Crystal  Symmetry  System  observed  Functional  Remark  Result
WMoS4 (tungsten molybdenum sulfide)  Cc  on the lattice of WMoSe4  unstrained WMoS4 (alloy, P63/mmc): band gap = 1.4 eV (photoluminescence at ambient conditions)  optB88-vdW  -  calculated band gap 0.4 eV
Mg3Cd5O8 (magnesium cadmium oxide)  Pm  -  -  WC  doubtful: the gap is so narrow that the bands may be inverted  electron band mass 0.12 m0
intermetallic Ti4CoNiCu2  P4mm  +2.4% biaxial strain in the (110) plane  -  GGA-PBE  -  cell parameter a 3.091 Å; c-axis lattice parameter 12.07 Å; crystal density 6.287 g/cm3; average nearest-neighbour interatomic distance 2.539 Å; min. Ni–1NN distance 2.510 Å; d_max from Ni to its first coordination shell 3.109 Å
intermetallic TaWAl10  P312  -2.4% uniaxial strain along [11-20]  -  SevenNet-l3i5 (machine-learned potential)  -  strain energy 2.684 meV atom⁻¹; uniaxial normal stress (compression negative) -2.207 GPa
InAlPSb  P3m1  -0.8% biaxial strain in the (10-10) plane  -  GGA-PBE  -  electronic density of states near the Fermi level (within about 0.2 eV) 0.074 states/eV per atom; strain energy 1.114 meV atom⁻¹; mean biaxial stress (tension positive) -0.811 GPa
beta-Si3N4  -  -1% uniaxial strain along [1-100]  -  GFN1-xTB (tight binding)  -  softest optical mode frequency at q = 0 (negative if unstable) 143.5 cm-1
Ge2HfTiO6  I4mm  -  -  r²SCAN  -  electron band mass 0.43 m0
Zn2Ta2O7 (zinc tantalum oxide)  Fd-3m  -  -  MACE-MPA-0+D3(BJ) (machine-learned potential)  without LO-TO splitting  highest optical phonon frequency at Γ 952 cm-1
H4FePtO4  P2/m  -  -  HSE06  -  maximum atom-resolved spin moment 3.509 μ_B
Hg2AsBr  R3m  -  -  SevenNet-0 (machine-learned potential)  -  softest optical mode frequency at q = 0 (negative if unstable) 21.34 cm-1
HfTiN2  C2/m  -  -  vdW-DF-cx  -  volume 11 Å³ per atom
TiOHCl  Pmm2  +1.6% biaxial strain in the (001) plane  -  GGA-PBEsol  -  magnetic moment 0.3 μ_B/atom
Rb2PbCdBr6 (rubidium lead cadmium bromide)  P4/mmm  at 1.5 GPa  -  PET-MAD-S 1.6 (machine-learned potential)  -  volume 35 Å³ per atom
TiYAl2O6 (titanium yttrium aluminum oxide)  P-3m1  +2.25% shear strain between [1-100] and [0001]  -  GGA-PBE  -  spin polarization near the Fermi level 100 %; maximum atom-resolved spin moment 0.868 μ_B; strain energy 2.169 meV atom⁻¹; σ_shear 2.778 GPa
HfMoC2 (hafnium molybdenum carbide)  P4/mmm  on the lattice of TaMoC2  -  GGA-PBE  -  electronic density of states near the Fermi level (within about 0.2 eV) 0.373 states/eV per atom; avg. Fermi velocity vF 7.019 10⁵ m/s
alpha-cristobalite GeO2  -  -  GeO2 (rutile, P42/mnm): band gap = 4.68 eV  HSE06  -  calculated band gap 5.3 eV
Hf3ZrO8 (hafnium zirconium oxide)  C2/m  -3% biaxial strain in the (001) plane  -  GW (G0W0 from PBE)  -  calculated band gap 5.6 eV
YAlTaNbO8  P2  +2% uniaxial strain along [010]  -  GGA-PBE  -  d_max from Y to its first coordination shell 2.322 Å; ⟨ε⊥⟩ -0.547 %
Sr4MgTi3O10 (strontium magnesium titanium oxide)  Cm  -  -  GGA-PBEsol  -  volume 14 Å³ per atom
PbSnSSe  Amm2  at 6 GPa  -  PET-OMat-S (machine-learned potential)  -  volume 24 Å³ per atom
Ga3SeS2  C2/m  -0.8% biaxial strain in the (010) plane  -  PBE+D3(BJ)  -  calculated band gap 1.2 eV
La2ZnNbO6 (lanthanum zinc niobium oxide)  P4/mmm  -  -  GGA-PBEsol  -  crystal density 6.986 g/cm3; average nearest-neighbour interatomic distance 2.109 Å; cell parameter a 3.943 Å; c-axis lattice parameter 8.136 Å; average Nb-site bond length (6 nearest neighbors) 1.979 Å
Sn9Pb3O16  C222  -  -  SCAN  doubtful: it includes the strain energy of another functional's geometry  heat of formation -1.3 eV/atom
FeCoO2 (iron cobalt oxide)  P2/m  -0.75% biaxial strain in the (100) plane  -  GGA-PBEsol  -  magnetic moment 0.0 μ_B/atom